Computed values

## TaNi₂Ir (Cmcm)
r²SCAN results
cell volume per atom: 13.0 Å^3/atom

## nickel subselenide (Ia-3d)
r²SCAN results
mass density: 7.29 g/cc
energy relative to the most stable decomposition products: 200 meV/atom
cohesive energy per atom: 3.89 eV per atom
DOS at the Fermi level: 0.82 per eV per atom
lab value: Ni3Se2 (rhombohedral, R32): density = 7.2 g/cm³ (pycnometer)

## Pb₂FeSbO₆ (R3)
r²SCAN results
formation energy per atom: -1.46 eV per atom

## cobalt monohydride (Fm-3m)
r²SCAN results
bulk modulus B: 167 GPa

## RbCr₂F₆ (P2/m)
r²SCAN+U results
formation energy per atom: -2.93 eV per atom

## vanadyl arsenate (Cc), element: Li
r²SCAN+U results
average Li intercalation voltage: 3.88 V
interstitial lithium storage capacity: 126 mAh/g

## ZnMn₂Se₃ (Imm2)
r²SCAN results
cell volume per atom: 24.2 Å^3/atom

## Mn₂Pd₄AlSb (P4/mmm)
r²SCAN results
maximum magnetic moment on an individual atom: 4.24 μB
saturation magnetic polarisation Js: 0.80 T
absolute value of the spin polarization at EF: 9 %
E(lowest non-FM order) − E(FM): 9 meV per magnetic atom

## K₃Ni₂O₄ (Cmcm)
r²SCAN+rVV10 results
remark: the magnetic order is undecided
maximum magnetic moment on an individual atom: 0.35 μB
saturation magnetic polarisation Js: 0.08 T
absolute value of the spin polarization at EF: 100 %
E(lowest non-FM order) − E(FM): 0.0 meV per magnetic atom

## Hf₃Ni₂Si₃ (Cmcm)
r²SCAN results
cell volume per atom: 15.1 Å^3/atom
lab value: volume = 15.35 Å³/atom (diffraction)

## NaFeS₂ (I-42d)
GGA-PBEsol results
theoretical energy gap: 0.18 eV

## AgBa₂O₃ (Immm)
HSE results
net magnetization: 0.00 μB per atom